Simulation summary

At the r2SCAN level, Sc2Ni3Si in #166 shows a net magnetization of 0.00 μ_B/atom. According to HSEsol, CdZn3Se4 in #215 has a ΔHf of -0.82 eV per atom. According to r²SCAN+rVV10, the (010) surface of BaAu2GeS4 in #23 has a surface formation energy of 0.30 J/m2. At the r2SCAN level, NaVO2 in R-3m shows an atomic volume of 10.3 Å^3/atom. According to r2SCAN, the (10-11) surface of Ba4Ta2O9 in #174 has a surface formation energy of 0.73 J/m2. At the r²SCAN+rVV10 level, Y5GaTe4 in #87 shows a width of the spectral range with hyperbolic behavior of 0.00 eV, a chroma of 6, a CIELAB lightness of 64, an a* of -1, a yellowness (b*) of 5 and a smallest principal plasma frequency ħω_p of 3.33 eV. According to r²SCAN+rVV10, the (012) surface of Si2SeS in #11 has a surface formation energy of 0.50 J/m2. According to AMSET without the carriers' screening of phonons (r²SCAN's bands fitted to HSE06's, with spin-orbit coupling), RbCuHfSe3 in #63 (temperature: 600, bands: hse06, carriers: electrons, doping: 19) has a μe (AMSET, 600 K) of 5 cm²/(V s), an AMSET electron mobility along the second-best axis at 600 K of 1 cm²/(V s), a Fröhlich scattering fraction for electrons in the impurity-free crystal at 600 K of 99 %, an electron POP scattering rate at 600 K (undoped crystal) of 594.5 per ps, an AMSET carrier mobility at an n-type doping level of 10¹⁹ cm⁻³ and T = 600 K of 5 cm²/(V s) and a σ (AMSET, ne = 10¹⁹ cm⁻³, T = 600 K) of 8 S/cm. According to Meep, on r²SCAN+U with the gap of HSE06, wolframite-type MgWO4 in P2/c has a wire-grid polarizer extinction ratio at 248 nm of 4.0 dB and a pass-axis transmittance of the wire grid at 248 nm of 88 %. According to r2SCAN, the (110) surface of chalcopyrite-type NaPN2 has an ionization potential (IP) of 5.40 eV. At the G0W0@r²SCAN, before the exciton level, BaO3 in Aea2 shows a calculated G₀W₀ quasiparticle gap (excitonic effects neglected) of 5.72 eV. According to r²SCAN+U, LaMoO3 in #62 (temperature: 300, grain: 50) has a Γ_4ph/Γ_total of heat-carrying phonons at 300 K (r2SCAN+U, BTE) of 8.3 %, a Λ50 (r2SCAN+U phonon BTE, 300 K) of 46.4 nm and a κL/κL,bulk for 50 nm grains at 300 K (r2SCAN+U) of 57.9 %. At the an optimally tuned hybrid (PBE-based, with a spin-orbit correction) level, double perovskite Sr2AlTaO6 in #225 shows an offset of the lowest direct gap above the band gap, calculated with the optimally tuned hybrid of 0.00 eV. According to r2SCAN, beta-Si3N4 has an atomic volume of 10.4 Å^3/atom. Experiment gives it a volume of 10.39 Å³/atom (200 K, diffraction). According to DD-RSH-CAM with spin-orbit coupling, YAlCO in #186 has a calculated Eg^dir − Eg (DD-RSH-CAM) of 0.93 eV. At the r²SCAN+rVV10 level, alpha-CaAlF5 shows a modulus of elasticity in shear of 40 GPa and a Young's modulus of 104 GPa.